- CsTlInNbTe4 in I222: PBEsol m_e* 0.77 m_e
- BaMnCoP2 in I-4m2: HSE06 formation enthalpy -0.42 eV per atom
- Pb3SnSe4 in P4/mmm: MS-B86bl formation enthalpy -0.44 eV per atom
- cadmium titanate (CdTiO3) in Cmc21: MACE-MPA-0 (machine-learned potential) atomic volume 12.0 Å3/atom [lab value: CdTiO3 (Pna21): volume = 11.03 Å³/atom (diffraction)]